Simulation summary

According to PBE+D3(BJ), ZrCl4 [P2/c] has a formation energy of -1.92 eV per atom. In the lab, it shows a formation enthalpy of -230 kcal/mol (298 K). At the PBE+D3(BJ) level, Sb₄SeS₃I₄ [Pm, No. 6] shows a mean distance from Se to its 3 nearest neighbours of 2.740 Å and a mean distance from S to its 3 nearest neighbours of 2.630 Å. At the HSE06@PBE level, the (110) facet of Li₂GeO₃ [Cmc2₁, No. 36] (4.8 Å thin film) shows a calculated smallest direct gap of 5.117 eV. Measurements on bulk Li2GeO3 (Cmc21) find an optical gap of 6.0 eV. According to PBEsol, the (112̄0) facet of GaInPSb [R3m, No. 160] (4.2 Å thin film) has a mean distance to the nearest neighbour of 2.431 Å, a distance between the film's outermost nuclei of 2.883 Å and a shortest distance between two atoms of 2.318 Å. According to r2SCAN, the (11-20) surface of L11 PtCu [R-3m] (6.8 Å film) has a density of states within about 0.2 eV of the Fermi level of 0.606 states/eV per atom. According to r2SCAN, the (100) facet of Co₂GeSi [C2/m, No. 12] (5.8 Å thin film) (remark: doubtful: it includes the strain energy of another functional's geometry) has a surface energy of 1.91 J/m². According to PBE, the (110) facet of WReB [Fmmm, No. 69] (4.0 Å thin film) has a density of states within about 0.2 eV of the Fermi level of 0.562 states/eV per atom. According to PBE, Pb substituting for As in RuSbAs [Pmn21] (under -1% of biaxial strain in the (010) plane (on the ordered crystal's own axes), 1 in 8) has a substitution energy of 1.81 eV. At the PBE level, the (001) facet of CoWP [Pnma, No. 62] (6.7 Å thin film) shows a mean distance to the nearest neighbour of 2.259 Å, a distance between the film's outermost nuclei of 5.552 Å and a shortest distance between two atoms of 2.160 Å. According to optB88-vdW, the (112̄0) facet of HfOTe [P3m1, No. 156] (8.8 Å thin film) has an electron affinity of 4.50 eV. At the PBEsol level, Ta3Nb3P2N4 [P1] shows a mean distance from N to its 6 nearest neighbours of 2.314 Å. At the PET-MAD-S 1.6 (machine-learned potential) level, Pt₄Pd [C2/m, No. 12] shows a shear modulus (Hill average) of 33.94 GPa and a Young's modulus (Hill average) of 96.47 GPa. At the optB86b-vdW level, a 2D sheet of BN [P6̄m2, No. 187] (3-layer-thick film) shows a cleavage energy of 0.46 J/m². According to PBE, ScInGaAlN₄ [P2/m, No. 10] has a volume of 10.7 Å³ per atom. According to PBE, a 2D sheet of BiSb₃Se₂Te₂S₂ has an electron affinity of 4.51 eV. At the WC level, YScInGaN4 [P2/m] shows a mean electron effective mass of 0.44 electron masses. According to PBE, Sc substituting for In in InAlO3 [R32] (1 in 8) has a lattice constant a of 5.224 Å, a lattice constant c of 13.76 Å, a mean distance from the doped site to its 6 nearest neighbours of 2.144 Å and a change in volume per atom of -0.673 %. According to PBE, an Al dopant on a Si site (AlSi) in Si₄GeC₃ [P4̄3m, No. 215] (doped with 12.5% aluminum) (remark: doubtful: the average over energy may be far from the value at the Fermi level itself, and can even change the other way) has a density of states within about 0.4 eV of the Fermi level of 0.211 states/eV per atom. According to PBEsol, the (110) facet of NiCuAl₂ [P4/mmm, No. 123] (4.1 Å thin film) has a work function of 4.78 eV. At the MACE-MPA-0 (machine-learned potential) level, TaW2 [Fmmm] shows a volume of 16.8 Å³ per atom. At the PBEsol level, Mg₂FeNiF₈ [Immm, No. 71] shows a volume of 11.2 Å³ per atom. According to LDA, HfGe3O8 [C2/m] has a formation energy of -2.50 eV per atom. At the AM05 level, TiCrN₂ [P6̄, No. 174] (remark: doubtful: it includes the strain energy of another functional's geometry) shows a formation energy of -1.10 eV per atom. At the r2SCAN+SOC level, a Zr dopant on a Ta site (ZrTa) in TaWMo [I4mm, No. 107] (substitution level 1/9) (remark: doubtful: it includes the strain energy of another functional's geometry) shows a substitution energy of 0.65 eV.